Computed values

Crystal, Space group, Case, Method, Result, expt.
hcp Mg, P63/mmc, +1.5% biaxial strain in the (10-10) plane, GGA-PBEsol, minimum optical phonon frequency ω_min at the Γ point (imaginary modes negative) 121.9 cm⁻¹, -
PtInTl, F-43m, using the PtInAl cell parameters, GGA-PBE, electronic DOS in a window of about ±0.2 eV centered on the Fermi energy 0.355 states/eV per atom; mean magnitude of the group velocity on the Fermi surface 11.79 10⁵ m/s, -
ordered W0.5Mo0.5O3, P4mm, -, GGA-PBE, mean atomic volume 14.4 Å³/atom, -
Al2InGaSe6, R3, -, SevenNet-0+D3(BJ) (machine-learned potential), formation energy -0.60 eV/atom, -
WTa2, Fmmm, -, GGA-PBE, electronic DOS in a window of about ±0.2 eV centered on the Fermi energy 0.907 states/eV per atom; mean magnitude of the group velocity on the Fermi surface 5.706 10⁵ m/s, -
Pt3PdGeSi3, Pm, -1.5% (100) biaxial strain, GGA-PBEsol, electronic DOS in a window of about ±0.2 eV centered on the Fermi energy 0.238 states/eV per atom; energy difference ΔE with respect to the unstrained lattice 5.545 meV atom⁻¹; mean in-plane normal stress in the tension-positive convention -4.029 GPa, -
ordered AlAs0.5Sb0.5, R3m, "biaxially strained by +1.6% in the (0001) plane, cell otherwise fixed", HSE06@PBE, calculated direct band gap 0.820 eV, -
ordered In0.75Ga0.25P, Cm, using the In3GaAs4 cell parameters, HSE, calculated band gap 0.93 eV, "In0.75Ga0.25P (P63mc): band gap 1.6 eV (nanostructure, 10 K, photoluminescence assigned to band-to-band emission)"
MgCd2ZnO4, P3m1, -1.5% biaxial strain in the (11-20) plane, GGA-PBE, unit cell dimension a 3.418 angstrom; unit-cell parameter c 11.22 angstrom; ρ 5.448 g/cm^3; nearest-neighbor distance averaged over all atoms 2.037 angstrom; shortest bond length from Mg to its first coordination sphere 1.955 angstrom; distance from magnesium to the furthest atom in its first coordination sphere 2.064 angstrom, -
Ag2CuSn, Pmm2, "biaxially strained by +2% in the (001) plane, cell otherwise fixed", GGA-PBE, nearest-neighbor distance averaged over all atoms 2.898 angstrom; shortest bond length from Cu to its first coordination sphere 2.910 angstrom; distance from copper to the furthest atom in its first coordination sphere 3.091 angstrom, -
ordered ZnIn0.5Al1.5O4, R-3m, P = 8 GPa, WC, calculated band gap 2.90 eV, -
Y2GaN3, I4/mmm, -, GGA-PBEsol, electron band mass 0.24 m_0, -